Crystal	Symmetry	System	Functional	Result	observed
MgY2Zn2Cd2	P-1	P-1 order with 29% unlike pairs	HSE03	computed VBM–CBM gap 0.00 eV	-
CsAlAsH	P3m1	+2.4% biaxial strain in the (0001) plane, other dimensions held	PBEsol	electron effective mass 0.16 m_0	-
Sc2YSe	R3m	-	rSCAN	DOS within ~0.2 eV of EF 1.013 states/eV per atom; average Fermi velocity 1.731 10⁵ m/s	-
V2GaC MAX phase	-	+0.5% uniaxial strain along [1-100]	PBEsol	mean atomic volume 11.6 Å³ per atom	-
InGaAl4N2As4	C2/m	-	PBEsol	computed VBM–CBM gap 0.00 eV	-
Ta2HfSiC4	P3m1	on the lattice of Ta2TiSiC4	PBEsol	compression modulus 229 GPa	-
TiSi4C5	R3m	-1% uniaxial strain along [1-100]	r²SCAN	unit-cell edge length c 38.63 angstrom; ρ 3.384 g/cm^3; mean nearest-neighbor separation 1.892 angstrom; shortest Si–X distance (X in the first shell) 1.859 angstrom; longest Si bond length in the first coordination shell 1.915 angstrom; average transverse strain 0.179 %	-
Nb4Ru5Ag	C2/m	-	HSE06	enthalpy of formation -0.24 eV atom⁻¹	-
W3MoSi2	Fmm2	on the lattice of Ta3MoSi2	r²SCAN	mean nearest-neighbor separation 2.587 angstrom; mean bond length between the W site and its 15 nearest neighbours 2.993 angstrom	-
C2H6Te6	P2_1/c	-	rVV10	computed VBM–CBM gap 0.00 eV	-
aluminium antimonide (AlSb)	Cmcm	-	PBEsol	mean atomic volume 23.0 Å³ per atom	AlSb (F-43m): volume = 28.86 Å³/atom (diffraction)
carbon dioxide-III	Cmce	at 2 GPa	HSE06+D3	longest O bond length in the first coordination shell 1.161 angstrom; volume change -15.12 %	-